Calculated properties

bcc Fe (Im-3m)
functional: PBEsol
length of lattice vector a: 2.789 angstrom
observed: a = 2.87 Å (298 K)

Sc2Ge2Te5 (P-3m1, trigonal), P_Te (next to 6 Ge), 1 in 20
functional: rev-vdW-DF2
length of lattice vector a: 4.124 angstrom
mean dopant–neighbour distance over the 6 closest atoms: 2.684 angstrom
lattice volume change on a per-atom basis: -2.518 %

Pb2ZrTiO6 (PZT 50/50) (Pmm2, orthorhombic), Sb_Pb, 1 in 8
functional: PBEsol
length of lattice vector a: 4.017 angstrom
lattice constant b: 7.986 angstrom
lattice constant c: 4.237 angstrom
mean dopant–neighbour distance over the 8 closest atoms: 2.582 angstrom
lattice volume change on a per-atom basis: 0.042 %

rutile TiO2 (P42/mnm)
functional: PBEsol
length of lattice vector a: 4.594 angstrom
lattice constant c: 2.943 angstrom
mass density: 4.270 g cm⁻³
⟨dNN⟩: 1.944 angstrom
average distance between O and its 3 nearest neighbours: 1.955 angstrom
observed: a = 4.594 Å (rutile), density = 4.26 g/cm³ (rutile, specific gravity)